Crystal	Symmetry	Case	Method	Result	measured
Zr2SiPSe2	P-4m2	-	DFT-r2SCAN	shear modulus 35 GPa; Young's modulus 84 GPa	-
TiTa2N5	Cmcm	(021) surface	DFT-r2SCAN	surface energy 0.16 J/m2	-
W2Sb4O13	P1	-	r2SCANh	magnetic moment 0.00 μB/atom	-
Ni13FeO14	P-1	-	r2SCAN+U	density 6.71 g/cm³; energy above competing phases 13 meV/atom	-
PdReN2	P-6m2	-	DFT-r2SCAN	shear modulus 138 GPa; Young's modulus 358 GPa	-
SrNb6O16	Amm2	-	r2SCAN+rVV10	magnetic moment 0.00 μB/atom	-
AsON	I212121	-	an optimally tuned hybrid with spin-orbit coupling	calculated band gap 4.69 eV	-
β-gallium(II) selenide	P63/mmc	-	r2SCAN+D4	formation energy -0.68 eV/atom	GaSe (P-6m2): formation enthalpy = -159 kJ/mol (298 K)
molybdenum(VI) oxide	P-62m	-	DFT-r2SCAN	volume 15.3 Å³/atom	MoO3 (Pnma): volume = 12.69 Å³/atom (diffraction)
La2PtC	Cmcm	-	DFT-r2SCAN	calculated band gap 0.00 eV	-
LiCuZnAl	F-43m	-	DFT-r2SCAN	bulk modulus 92 GPa	-
Wadsley–Roth Nb9O21(PO4)	I-4	-	an optimally tuned hybrid (PBE-based, with a spin-orbit correction)	calculated excess of the least direct gap over the band gap, by the optimally tuned hybrid 0.19 eV	-
(NH4)4KMgZn6In2F21	P1	-	DFT-r2SCAN	depth of the self-trapped hole's level 3.06 eV; hole self-trapping energy 1.45 eV	-
AgIn17Sb6S36	Pm	-	HSEsol	calculated band gap 0.92 eV	-
Cs5Mo4AsO16	P1	-	DFT-r2SCAN	calculated least direct gap 3.70 eV	-
YZn3	Pnma	-	DFT-r2SCAN	density 6.56 g/cm³; energy above competing phases -5 meV/atom; states at Fermi level 0.42 per eV per atom	-
BaLa2Pt2Ga3	R-3m	-	r2SCAN+rVV10	volume 26.4 Å³/atom	-
K3Pd8Hg	R3m	species: H2 O2	DFT-r2SCAN	energy given off on taking up H2 1.53 eV per molecule; mass that the first step takes up as H2 0.09 %; energy given off on taking up O2 6.31 eV per molecule; mass that the first step takes up as O2 0.8 %	-
CaLa3Ga4	Pmmn	-	r2SCAN+rVV10	formation energy -0.65 eV/atom	-
Ni30OsSi9	I4/m	(211) face	RPBE	adsorption energy of N by RPBE -0.48 eV; adsorption energy of O by RPBE -0.07 eV; adsorption energy of N less that of O by RPBE -0.41 eV	-
LiLa3Mg2Ag3As6	P31m	-	DFT-PBEsol	volume 22.8 Å³/atom	-
Ba3SrTe2Se2	R-3m	(01-15) face	r2SCAN+rVV10	surface energy 0.56 J/m2	-
Sr2ZrMoO6	P21/c	-	DFT-r2SCAN	bulk modulus 168 GPa	-
titania-II	Pbcn	-	DFT-HSE06	calculated least direct gap 4.27 eV	TiO2 (anatase, I41/amd): smallest direct gap = 3.5 eV
Cs2Sr3Ti4O11F2	Fmm2	-	DFT-r2SCAN	density 5.07 g/cm³; energy above competing phases 22 meV/atom; cohesive energy 5.97 eV/atom	-
HgZn3Se2S2	C2	-	DFT-HSE06	calculated least direct gap 1.97 eV; calculated band gap with spin-orbit coupling 1.90 eV	-
Zr5TaC6	C2/c	-	DFT-r2SCAN	calculated band gap 0.00 eV	-
Mg2ZnTe3	Cmc21	-	DFT-HSE06	formation energy -0.89 eV/atom	-
Si39C41	P-4	-	DFT-HSE06	calculated band gap 2.22 eV	-
Sr3Cl2F4	P4/nmm	-	r2SCAN+rVV10	formation energy -3.88 eV/atom	-
Sr3YScO6	R-3c	-	an estimate of Ce³⁺'s light (r2SCAN+U ΔSCF and a learned potential's force constants, scaled to measurement)	estimated energy of Ce³⁺'s 5d-4f emission 1.82 eV	-
MgTiPt2Sb2	I-42d	-	r2SCAN+rVV10	bulk modulus 131 GPa	-